First-principles data

formula  symmetry  system  lab value  theory  remark  result
YAG (yttrium aluminum garnet)  Ia3̄d, No. 230  -  shear modulus 112 GPa (garnet, single crystal, average from measured elastic constants, Brillouin scattering), Young's modulus 280 GPa (garnet, 300 K), Poisson's ratio 0.25 (garnet, single crystal, laser rod material), C11 328.1 GPa (single crystal), C12 110.7 GPa (garnet, single crystal, 298 K)  revTPSS  -  isotropic modulus of rigidity 106 GPa; effective isotropic Young modulus Y 265 GPa; polycrystalline Poisson's ratio ν 0.253; second-order elastic constant C11 319 GPa; second-order elastic constant C12 109 GPa; second-order elastic constant C13 109 GPa
Lu₅Sn₃  P6₃/mcm, No. 193  -  -  revPBE  -  formation energy per atom -0.63 eV per atom
theta-CuAl2  I4/mcm  -  -  PBEsol  -  second-order elastic constant C33 193 GPa; second-order elastic constant C44 30.2 GPa; second-order elastic constant C66 48.7 GPa
Cr₃B₄  Immm, No. 71  -  formation enthalpy -281.2 kJ/mol (orthorhombic, 298 K)  r2SCAN+D3  -  formation energy per atom -0.41 eV per atom
monoclinic strontium chromate(VI)  -  -  a = 7.065, b = 7.376, c = 6.741 Å (monazite-type, P21/n setting, powder XRD, on the paper's own axes)  PBE  -  a-axis length 6.819 Å; b lattice parameter 7.492 Å; unit-cell edge length c 8.688 Å; unit-cell angle β 126.14 °
cobalt gallate (CoGa₂O₄)  Imma, No. 74  -  -  RPBE  in its own antiferromagnetic order  magnetic moment per atom 0.00 μB/atom
C15 HfZn₂  -  -  a = 7.32 Å (diffraction)  r2SCAN  -  a-axis length 7.282 Å
diplatinum silicide (Pt₂Si)  I4/mmm, No. 139  -  a = 3.933, c = 5.91 Å (tetragonal)  rVV10  -  a-axis length 4.006 Å; unit-cell edge length c 6.079 Å
lithium zinc phosphide (LiZnP)  F4̄3m, No. 216  on the r2SCAN structure  -  CAM-B3LYP  -  calculated smallest direct gap 5.10 eV
Bi₃O₄Cl  C2/c, No. 15  -  band gap 3.16 eV (powder, optical absorption edge)  vdW-DF2  -  calculated electronic band gap 2.35 eV
Ba₆Ge₂₅  P4₁32, No. 213  -  -  r2SCANh  -  mean atomic volume 25.2 Å3/atom
cadmium orthosilicate (Cd₂SiO₄)  Fddd, No. 70  -  -  r2SCAN0  -  isotropic modulus of rigidity 49.3 GPa; effective isotropic Young modulus Y 132 GPa; polycrystalline Poisson's ratio ν 0.340; second-order elastic constant C11 207 GPa; second-order elastic constant C12 71.3 GPa; second-order elastic constant C13 144 GPa